Calculated properties

C3Ta3TiW2 in P3m1, #156; PBEsol; average DOS within approximately ±0.2 eV of the Fermi level 0.493 states/eV per atom
YScCSe in P63mc; PBEsol; average DOS within approximately ±0.2 eV of the Fermi level 0.089 states/eV per atom; isotropic shear modulus μ (Hill approximation) 75.90 GPa; VRH Young's modulus 186.2 GPa; elastic constant C11 203.3 GPa; elastic constant C12 68.16 GPa; elastic constant C13 61.76 GPa
SrPbCu2P2 in P-3m1, on the lattice of SrPbCu2As2; BEEF-vdW; average DOS within approximately ±0.2 eV of the Fermi level 0.149 states/eV per atom
CsCl-type RuV, [111] axis strained by +4.5%, remaining dimensions unchanged; GW (G0W0@PBEsol); average DOS within approximately ±0.2 eV of the Fermi level 1.885 states/eV per atom; mean carrier speed at the Fermi energy 2.409 10⁵ m/s
BaCuInSi2 in I-4m2, #119; HISS; average DOS within approximately ±0.2 eV of the Fermi level 0.138 states/eV per atom
C5Mo2Si3 in R3m, #160, -0.5% strain applied along the [0001] axis; vdW-DF3-opt1; average DOS within approximately ±0.2 eV of the Fermi level 0.343 states/eV per atom; elastic strain energy 0.398 meV/atom; tension-positive uniaxial stress -2.087 GPa
Al3BGaSb5 in R3m, #160; LDA; average DOS within approximately ±0.2 eV of the Fermi level 0.032 states/eV per atom
AlCHfTa in P-6m2, #187; HSEsol; average DOS within approximately ±0.2 eV of the Fermi level 0.251 states/eV per atom
ZrNbAs in I4/mmm, -1.6% biaxial strain in the (001) plane; HISS; average DOS within approximately ±0.2 eV of the Fermi level 0.467 states/eV per atom; mean in-plane normal stress in the tension-positive convention -5.244 GPa
ScPdCdZn in F-43m; mBEEF; average DOS within approximately ±0.2 eV of the Fermi level 0.528 states/eV per atom; mean carrier speed at the Fermi energy 6.014 10⁵ m/s
AlMn in P4/mmm, #123; PBEsol+SOC; average DOS within approximately ±0.2 eV of the Fermi level 0.996 states/eV per atom; largest local spin magnetic moment μ_spin 1.820 μ_B; largest single-atom μ_orb (magnitude) 0.034 μ_B; vs measured: AlMn (τ, P4/mmm): ordered moment = 1.94 μB (for Mn)
Al5Ga in P-6m2, #187; HSE12s; average DOS within approximately ±0.2 eV of the Fermi level 0.363 states/eV per atom
Al3Lu2Pt in R-3m, #166, lattice fixed to that of La2PtAl3; HSE06; average DOS within approximately ±0.2 eV of the Fermi level 0.515 states/eV per atom
CuZnSb in Cmcm, on the lattice of CuZnBi; LDA; average DOS within approximately ±0.2 eV of the Fermi level 0.287 states/eV per atom
ordered Sr0.5Ca0.5N2 in C2, #5, -1% strain applied along the [010] axis; r2SCAN; average DOS within approximately ±0.2 eV of the Fermi level 0.432 states/eV per atom; elastic strain energy 0.258 meV/atom; tension-positive uniaxial stress -0.717 GPa
CrSnO2 in P63/mmc, -0.75% biaxial strain in the (11-20) plane; PBEsol (remark: doubtful: the average over energy may be far from the value at the Fermi level itself, and can even change the other way); average DOS within approximately ±0.2 eV of the Fermi level 0.129 states/eV per atom; spin polarisation of the electronic states near the Fermi level 21.86 %
NiPtTa6 in Pm-3, #200; LAK; average DOS within approximately ±0.2 eV of the Fermi level 0.909 states/eV per atom
LaMg4Zn in P4/mmm, #123; r2SCAN-L (remark: doubtful); average DOS within approximately ±0.2 eV of the Fermi level 0.465 states/eV per atom
Nb3Mo3CuAl in Pmm2; PBEsol; average DOS within approximately ±0.2 eV of the Fermi level 1.113 states/eV per atom
GeMn2Se4 in Cmmm, #65; PBEsol (remark: not the ground state); average DOS within approximately ±0.2 eV of the Fermi level 0.448 states/eV per atom; isotropic shear modulus μ (Hill approximation) 32.07 GPa; VRH Young's modulus 80.41 GPa; largest local spin magnetic moment μ_spin 3.865 μ_B; Poisson's ratio (Hill) 0.254; speed of sound (longitudinal, polycrystalline) 4.052 km/s
P2ScTi in R-3m, #166, external pressure of 10 GPa; HSE06; average DOS within approximately ±0.2 eV of the Fermi level 0.386 states/eV per atom; mean carrier speed at the Fermi energy 5.837 10⁵ m/s
fcc Ca; PBEsol; average DOS within approximately ±0.2 eV of the Fermi level 1.291 states/eV per atom; mean carrier speed at the Fermi energy 3.658 10⁵ m/s; isotropic shear modulus μ (Hill approximation) 8.06 GPa; VRH Young's modulus 21.04 GPa; elastic constant C11 22.79 GPa; elastic constant C12 15.59 GPa; vs measured: shear modulus = 7.36 GPa (fcc, 298 K, annealed), Young's modulus = 20 GPa (fcc), C11 = 27 GPa, C12 = 18.2 GPa
InLuMgSc in F-43m, #216; PBEsol; average DOS within approximately ±0.2 eV of the Fermi level 0.753 states/eV per atom; mean carrier speed at the Fermi energy 2.997 10⁵ m/s; isotropic shear modulus μ (Hill approximation) 31.53 GPa; VRH Young's modulus 81.09 GPa; elastic constant C11 75.77 GPa; elastic constant C12 56.80 GPa
InBSb2 in Pmm2; PBEsol+SOC; average DOS within approximately ±0.2 eV of the Fermi level 0.418 states/eV per atom